Q: What does HISS give for Hf2Co3NiSi4 (C222)?
A: The calculated band gap is 0.0 eV.

Task: estimate the DFT-PBEsol result for BaMg5Cd2 (Immm).
Answer: volume 26 Å³/atom

Q: What does hybrid DFT (HSE06) give for Na2GeI4 (I4/mmm)?
A: The calculated smallest direct gap is 1.084 eV.

Q: What does hybrid DFT (HSE06) give for Na2YLaO4 (P2/m)?
A: The calculated band gap is 5.4 eV.

Q: What does DFT-PBEsol give for HgMgS2 (R3m)?
A: The elastic constant C13 is 40.97 GPa, the elastic constant C33 is 87.10 GPa, the elastic constant C44 is 14.20 GPa, the Poisson's ratio (Hill average) is 0.371, the longitudinal speed of sound in a polycrystal is 4.011 km/s and the transverse speed of sound in a polycrystal is 1.815 km/s.

Q: What does PBEsol+D3(BJ) give for Cu3Au-type TiPt3 (uniaxial ε_[110] = -3%, ε⊥ = 0) (remark: doubtful)?
A: The density of states within about 0.2 eV of the Fermi level is 0.461 states/eV per atom and the mean Fermi velocity is 2.620 10⁵ m/s.

Q: What does PET-OMat-S (machine-learned potential) give for NiPtCu6 (P4/mmm)?
A: The formation energy is -0.1 eV/atom.

Q: What does DFT (r2SCAN) give for LiMgSc8Cd2Zn4 (P2/m)?
A: The mean distance from the Cd site to its 8 nearest neighbours is 2.972 Å.

Q: What does DFT (r2SCAN) give for V2AgO6 (P-1)?
A: The magnetic moment is 0.1 μB/atom.

Q: What does DFT-PBEsol give for NiSi (Pmmn) (+1.8% shear strain between [010] and [100])?
A: The calculated band gap is 0.0 eV.
As measured, unstrained NiSi (Pnma) has a band gap of 0 eV (metallic, no gap).

Q: What does HSE12s give for PtSi4 (Ccce)?
A: The calculated band gap is 0.0 eV.

Task: estimate the DFT-PBEsol result for YInMn2O7 (Imma) (remark: doubtful).
Answer: hole mass (harmonic mean over directions) 2.085 m_e

Task: estimate the PBEsol+SOC result for Fe7Pt2Co5 (P4/mmm).
Answer: density of states within about 0.4 eV of the Fermi level 0.866 states/eV per atom, largest spin moment on one atom 2.772 μB and largest orbital moment on one atom, in size 0.069 μB

Task: estimate the MACE-MPA-0 (machine-learned potential) result for SrAuS2 (R-3m).
Answer: bulk modulus 18 GPa

Task: estimate the PBEsol+D3(BJ) result for La2AuHgSi2 (P-6m2).
Answer: density of states within about 0.2 eV of the Fermi level 0.775 states/eV per atom

Task: estimate the DFT-PBEsol result for SRO (Pnma).
Answer: volume 12 Å³/atom
In the lab, it shows a volume of 12.08 Å³/atom (diffraction).

Task: estimate the DFT (r2SCAN) result for FeMn3Ni3 (R3m) (+1.6% uniaxial strain along [0001], other dimensions held).
Answer: density of states within about 0.2 eV of the Fermi level 1.501 states/eV per atom, energy relative to the unstrained cell 4.078 meV/atom and uniaxial stress, positive in tension 7.653 GPa

Task: estimate the mBEEF result for La6IrO12 (R-3).
Answer: magnetic moment 0.2 μB/atom

Q: What does DFT (r2SCAN) give for MgCdTe2 (P-4m2)?
A: The shear modulus (Hill average) is 13.76 GPa, the Young's modulus (Hill average) is 36.90 GPa, the elastic constant C11 is 61.31 GPa, the elastic constant C12 is 22.43 GPa and the elastic constant C13 is 33.12 GPa.

Task: estimate the LAK result for YPd6Sb (P4/mmm) (remark: doubtful: it includes the strain energy of another functional's geometry).
Answer: formation energy -0.5 eV/atom

Task: estimate the PET-MAD-S 1.6 (machine-learned potential) result for Sc4ZrN5 (I4/m) (+0.5% biaxial strain in the (100) plane).
Answer: volume 12 Å³/atom

Q: What does SCAN give for Ba2Bi2O5 (P21/c)?
A: The median energy of the optical transitions is 6.263 eV.

Q: What does hybrid DFT (HSE06) give for Li2SrSe2 (P-3m1)?
A: The volume is 23 Å³/atom.

Task: estimate the TASK result for Hf3RuCo2 (P-3m1).
Answer: calculated band gap 0.0 eV